Calculated properties

According to PET-OMat-S (machine-learned potential), B1 zirconium(III) nitride has a volume of 12.1 Å^3/atom. In the lab, it shows a volume of 11.99 Å³/atom (diffraction).
According to PBE+D3(BJ), NbS2 in R-3m has a lattice constant a of 3.320 Å, a c-axis lattice parameter of 17.82 Å, a theoretical density of 4.600 g cm⁻³ and a ⟨d$_{NN}$⟩ of 2.467 Å. Measurements on NbS2 (phase not stated) find a density of 4.6 g/cm³.
According to PBE, RuMnO$_3$ in R3c ((0001) plane strained biaxially by -1%) has a net magnetization of 0.60 μB/atom.
According to PBE0@PBE, Zr$_3$Pb$_2$CaO$_9$ in Amm2 (uniaxial strain ε = +2% along [010]) has a calculated energy band gap of 5.19 eV.
At the PBEsol level, In$_3$P$_2$As in P3m1 shows a theoretical density of 5.063 g cm⁻³, a ⟨d$_{NN}$⟩ of 2.560 Å, a lattice constant a of 4.206 Å, a c-axis lattice parameter of 10.31 Å and an average of the 4 shortest interatomic distances from the In site of 2.576 Å.
At the PBE level, Ga$_4$Au$_4$Se$_6$TeS in Amm2 shows an effective mass of electrons of 0.50 mₑ.
According to PBEsol, lithium bismuthate in R$\bar{3}$c (under 2.5 GPa) has an effective mass of electrons of 0.55 mₑ.
According to PBEsol, ZnCoTe$_2$ in R3m (+3% axial strain along [1$\bar{1}$00] at fixed cross-section) has a ⟨d$_{NN}$⟩ of 2.523 Å, a minimum first-shell distance around Te of 2.491 Å and a longest Te bond length in the first coordination shell of 2.651 Å.
According to HSE06@PBE, GaAl2P3 in Cm has a calculated energy band gap of 2.39 eV.
According to HSE06@PBE, cadmium metastannate in C2/m has a calculated minimum vertical band gap of 1.886 eV. Experiment gives CdSnO3 (Pnma) a band gap of 3.0 eV (powder).
At the PBEsol level, SbGaAl6N8 in Pm shows an average of the 4 shortest interatomic distances from the Sb site of 2.211 Å.
At the PBE level, TaNbN2 in Pmma (-1% uniaxial strain along [010]) shows a volume of 10.7 Å^3/atom.
At the PW91+SOC level, a sheet of LaYGeI2 (+0.75% biaxial strain in its plane) (remark: doubtful) shows an EA of 4.50 eV.
At the MS2 level, a free-standing 2D crystal of In$_6$Se$_5$S (biaxial in-plane strain ε = +2%) shows an ionization potential of 6.05 eV.
According to PBE, ZrSiC$_2$ in P3m1 has a softest optical mode frequency at q = 0 (negative if unstable) of 31.04 cm-1.
According to PBE+U, Fe$_3$BiO$_6$ in Cmcm has a lattice constant a of 7.890 Å, a unit-cell parameter b of 12.75 Å and a c-axis lattice parameter of 5.513 Å.
According to PBEsol, Sn4BNS2 in #164 has a volume of 18.2 Å^3/atom.
At the r2SCAN+rVV10 level, ordered Hf$_{0.5}$Ti$_{0.5}$N in P4/mmm shows a heat of formation of -2.04 eV per atom.
At the WC level, rock salt lanthanum monotelluride in Fm$\bar{3}$m shows a volume of 32.7 Å^3/atom. When it is measured, the volume is 33.11 Å³/atom (diffraction).
At the SevenNet-l3i5 (machine-learned potential) level, Nb$_2$Se$_5$ in I4/mmm shows a softest optical mode frequency at q = 0 (negative if unstable) of -61.07 cm-1.
According to PBEsol, Cu5S4Te in Cm has a D(E) averaged from about 0.2 eV below to about 0.2 eV above E$_F$ of 0.740 states/eV per atom.
According to HSE06@PBE, Li4GeCS6 in Cm has a calculated minimum vertical band gap of 2.258 eV.
At the r2SCAN level, Rb2Fe2P2O9 in P-1 shows a net magnetization of 0.00 μB/atom.
At the GW (G₀W₀@PBE) level, cubic tungstia ((001) plane strained biaxially by +1%) shows a calculated minimum vertical band gap of 2.137 eV. When unstrained WO3 (P21/c) is measured, the smallest direct gap is 3.5 eV (direct optical gap, photoelectrochemical).